Computed values

LiNaSO4 [I-4] was studied in PBEsol+D3(BJ), where its volume equals 13.2 Å³ per atom. In experiments on LiNaSO4 (P31c), the volume is 11.83 Å³/atom (296 K, diffraction).